Calculated properties

Ag1 Li2 P2 Y1 (P3m1, #156)
functional: r2SCAN+rVV10
net magnetization: 0.0 μB/atom

Ag1 Hg2 In1 Te4 (I-42m, #121)
functional: r2SCAN+rVV10
formation energy from the elements: -0.2 eV/atom

Ga3 Ir2 Mg3 (P-6m2, #187)
functional: PBE
net magnetization: 0.0 μB/atom

double perovskite Ba2MgTeO6
functional: r2SCAN
calculated direct band gap: 2.91 eV

SiB5C (C2/m)
functional: PBE
compression modulus: 191 GPa

In1 K1 Se2 (R-3m, #166)
functional: r2SCAN+rVV10
remark: the crystal is unstable
ΔE for loss of solid elemental Se: 0.90 eV per Se atom

PrCoSi3 (I4mm)
functional: PBE
formation energy from the elements: -0.6 eV/atom

Al5 Cr3 Mn4 O16 (P2, #3)
functional: r2SCAN
net magnetization: 0.0 μB/atom

lithium orthothioborate (R3c, #161)
functional: r2SCAN
average volume per atom: 17 Å³ per atom
expt.: Li3BS3 (Pnma): volume 18.05 Å³/atom (293 K, diffraction)

LiMgFeH7 (Pmn21)
functional: r2SCAN
average volume per atom: 7 Å³ per atom

PrLuO3 perovskite
functional: PBE
remark: 4f moments left out
net magnetization: 0.0 μB/atom

brookite titania
functional: r2SCANh
net magnetization: 0.0 μB/atom

Ge1 Mn1 Pd1 (Ima2, #46)
functional: r2SCAN
average volume per atom: 15 Å³ per atom
expt.: Ge1 Mn1 Pd1 (P-62m): volume 15.17 Å³/atom (diffraction)

BaCuZn3P3 (Cmc21)
functional: PBE
net magnetization: 0.0 μB/atom

Ba1 Ge2 S5 (P31m, #157)
functional: HSEsol
formation energy from the elements: -0.9 eV/atom

Eu1 O6 Sc2 Th1 (Pmn21, #31)
functional: r2SCAN
formation energy from the elements: -3.8 eV/atom

Fe1 Mn1 O3 (C2, #5)
functional: r2SCAN+U
formation energy from the elements: -1.8 eV/atom

Ag1 Bi3 S5 (P63/mcm, #193)
functional: r2SCAN+D4
formation energy from the elements: -0.2 eV/atom
expt.: Ag1 Bi3 S5 (C2/m): formation enthalpy -323.4 kJ/mol, or -0.3724 eV/atom (298 K, EMF)

Ge3 Hf5 Te4 (P-3m1, #164)
functional: r2SCAN+rVV10
net magnetization: 0.0 μB/atom

Na6Ni3Sn7O20 (P21/m)
functional: r2SCAN+U
D_calc: 5.19 g/cc
energy above the lowest-energy combination of other phases: 37 meV atom⁻¹

Lu1 O3 Pm1 (Cm, #8)
functional: r2SCAN
remark: 4f moments left out
net magnetization: 0.0 μB/atom

Mn1 N1 Zr3 (Pm-3m, #221)
functional: r2SCAN
net magnetization: 0.7 μB/atom

manganese selenite (R-3, #148), double counting: following, kelvin: 600
functional: PBEsol+DMFT at 600 K, paramagnetic
maximum persistent local magnetic moment along one axis in the paramagnetic state (DMFT): 4.8 Bohr magnetons
largest instantaneous local magnetic moment along one axis from DMFT: 4.85 Bohr magnetons

B2 ZrZn, (110) surface
functional: r2SCAN
work function Φ: 4.1 eV

Ag1 Cl6 K2 Rh1 (P21/c, #14)
functional: HSEsol
average volume per atom: 24 Å³ per atom

β-silver metavanadate (Cm, #8)
functional: HSE06
calculated bandgap energy: 2.9 eV

Er1 N2 Tm1 (R-3m, #166)
functional: r2SCAN+rVV10
average volume per atom: 14 Å³ per atom

Au1 K1 Pb1 (P63/mmc, #194)
functional: r2SCAN
average volume per atom: 29 Å³ per atom

B2 Fe9 Mn3 P4 (P-62m, #189)
functional: PBE
formation energy from the elements: -0.4 eV/atom

Ba3 H12 Ir2 (P-3m1, #164)
functional: r2SCAN
net magnetization: 0.0 μB/atom

Cl1 K2 Lu1 Te2 (P63/mmc, #194)
functional: r2SCAN
optical dielectric constant calculated with r2SCAN: 4.66

O6 Rb1 Ta2 Tl1 (Fm-3m, #225)
functional: HSEsol
net magnetization: 0.0 μB/atom